Task: estimate the PBE result for TiTaAl2 (space group P2/m).
Answer: a 5.033 Å, lattice parameter b 2.862 Å and lattice parameter c 5.090 Å

Task: estimate the PBEsol result for the (100) facet of α-TiO (space group C2/m) (film thickness 12.3 Å).
Answer: specific surface energy 2.29 J/m2

Q: What does PBE give for ordered CsZnCl₁.₅Br₁.₅ (space group P6̄m2)?
A: The mass density is 3.880 g/cc, the average distance from each atom to its closest neighbor is 2.805 Å, the a is 7.608 Å, the lattice parameter c is 6.341 Å and the mean interatomic distance between zinc and its 6 nearest neighbouring atoms is 2.573 Å.

In the lab, BN (hexagonal, P63/mmc) shows a formation enthalpy of -254.4 kJ/mol (298 K).
Q: What does PBE give for BN (space group P-6m2) (remark: doubtful: it includes the strain energy of another functional's geometry)?
A: The formation energy from the elements is -1.27 eV atom⁻¹.

Q: What does PET-MAD-S 1.6 (machine-learned potential) give for the (010) facet of Zn₃STe₂ (space group Cm) (film thickness 18.9 Å)?
A: The specific surface energy is 0.33 J/m2.

Task: estimate the r2SCAN+rVV10 result for a neutral Se-on-Sn antisite (next to 6 Se) in SnMoS2Se2 (space group P3m1) (36-atom cell).
Answer: DOS near EF (about ±0.4 eV) 0.174 states/eV per atom

Q: What does PBEsol give for the (110) facet of rocksalt EuO (film thickness 8.8 Å)?
A: The specific surface energy is 1.25 J/m2.

Q: What does PBE+D3(BJ) give for a 2D sheet of ordered ZrSe₁.₅S₀.₅ (space group Cm) (layer number N = 1)?
A: The formation energy from the elements is -1.33 eV atom⁻¹.

Task: estimate the LDA result for Zn2SnSiO6 (space group R3).
Answer: atomic volume 9.5 A^3/atom

Task: estimate the PBEsol result for Ti2TaNi2Al11 (space group P4mm).
Answer: DOS near EF (about ±0.4 eV) 0.382 states/eV per atom

Task: estimate the PBE0@PBE result for the (110) facet of HfMoN₂O₂ (space group C2/m) (film thickness 11.2 Å) (remark: doubtful: the cells may differ in a second way, such as a distortion that only some of them made, so their differences needn't come from the stated change).
Answer: theoretical direct band gap 3.579 eV

Task: estimate the vdW-DF2 result for substitutional vanadium on the Cr site in CrO₃ (space group Ama2) (substituted fraction x = 1/8).
Answer: total spin moment per cell 1 Bohr magnetons and maximum local spin moment 0.638 Bohr magnetons

Task: estimate the PET-MAD-S 1.6+D3(BJ) (machine-learned potential) result for La₃AgGeS₇ (space group P6₃).
Answer: formation energy from the elements -1.86 eV atom⁻¹

Task: estimate the PBEsol result for InGaPAs (space group Cm).
Answer: theoretical direct band gap 0.396 eV

Q: What does HSE06@PBE give for Cd₃SeTe₂ (space group Cm)?
A: The theoretical band gap Eg is 1.04 eV.

Q: What does PBEsol give for the (112̄0) facet of ordered AlP₀.₇₅Sb₀.₂₅ (space group R3m) (film thickness 4.0 Å)?
A: The specific surface energy is 0.65 J/m2.

As measured, undoped SrSe (NaCl type, Fm-3m) has a band gap of 3.81 eV (single crystal, 2 K, indirect, X conduction band to Gamma valence band).
Task: estimate the r2SCAN result for substitutional La on the Sr site in SrSe (space group I4/mmm) ((001)-oriented, in-plane biaxial strain of +3%, 1 of 16 sites doped).
Answer: theoretical widest gap in the density of states around EF 2.484 eV and theoretical energy gap between occupied and unoccupied states 0.000 eV

Task: estimate the RPBE result for SnSi (space group F-43m).
Answer: atomic volume 28.6 A^3/atom

Task: estimate the PBE result for the (112̄0) facet of InGaMgO₄ (space group R3m) (film thickness 8.4 Å).
Answer: conduction band minimum below the vacuum level 4.12 eV

Q: What does LDA give for the (100) facet of NiCu₅ (space group C2/m) (film thickness 8.2 Å)?
A: The work function Φ is 5.19 eV.

Q: What does PBE give for AuGaGeSe₄ (space group I4̄)?
A: The theoretical band gap Eg is 0.56 eV.

Task: estimate the r2SCAN+D4 result for a 2D sheet of ordered AlSe₀.₅S₀.₅ (space group R3m) (layer number N = 1).
Answer: conduction band minimum below the vacuum level 3.92 eV

Q: What does PBE give for a neutral Si vacancy defect (next to 1 Mo, 5 Si and 4 W) in ordered W₀.₇₅Mo₀.₂₅Ge₀.₂₅Si₁.₇₅ (space group Amm2) (24-atom simulation cell)?
A: The average outward displacement of the defect's nearest neighbors is -0.028 Å and the largest host-atom relaxation distance is 0.140 Å.

In experiments on the (110) surface of GaSb (F-43m), the electron affinity is 4.06 eV (single crystal, (110) face, photoelectric threshold minus gap).
Q: What does HSE06@PBE give for the (110) facet of zincblende GaSb (space group F4̄3m) (film thickness 13.0 Å)?
A: The conduction band minimum below the vacuum level is 3.78 eV.

Experimentally, Hf2Cu (I4/mmm) has a volume of 18.64 Å³/atom (diffraction).
Q: What does PET-OMAD-S (machine-learned potential) give for C11b Hf₂Cu?
A: The atomic volume is 18.2 A^3/atom.

Task: estimate the PBEsol result for the (112̄0) facet of Si₃CGe₂ (space group P3m1) (film thickness 3.6 Å).
Answer: conduction band minimum below the vacuum level 4.41 eV

Task: estimate the PBE result for the (110) facet of Nb₃W (space group Fm3̄m) (film thickness 6.9 Å).
Answer: work function Φ 4.61 eV

Q: What does r2SCAN give for the (100) surface of HfO2 (space group Pca21) (7.8 Å film) (remark: doubtful: the cells may differ in a second way, such as a distortion that only some of them made, so their differences needn't come from the stated change)?
A: The specific surface energy is 1.54 J/m2.

Task: estimate the PBE+D3(BJ) result for neutral Te on the Bi site (site 3 of 4) in ordered Bi₂SbTe₂.₅Se₀.₅ (space group P3m1) (36-atom simulation cell) (remark: doubtful).
Answer: total spin moment per cell 0.287 Bohr magnetons and maximum local spin moment 0.033 Bohr magnetons

Q: What does MACE-MPA-0 (machine-learned potential) give for Si₂CSn (space group I4̄2d)?
A: The G_VRH is 17.78 GPa, the Hill-averaged Young's modulus is 49.96 GPa, the elastic stiffness constant C11 is 104.8 GPa, the elastic stiffness constant C12 is 87.37 GPa, the elastic stiffness constant C13 is 79.91 GPa and the elastic stiffness constant C33 is 91.66 GPa.

Q: What does rev-vdW-DF2 give for GaGe₂SbTe₅ (space group P3m1)?
A: The a is 4.195 Å and the lattice parameter c is 16.77 Å.

Task: estimate the r2SCAN+D3(BJ) result for a neutral Se vacancy defect (next to 3 Ta) in TaMoSe₄ (space group P6̄m2) (24-atom cell, μi = μi(pure element)).
Answer: E_f 3.03 eV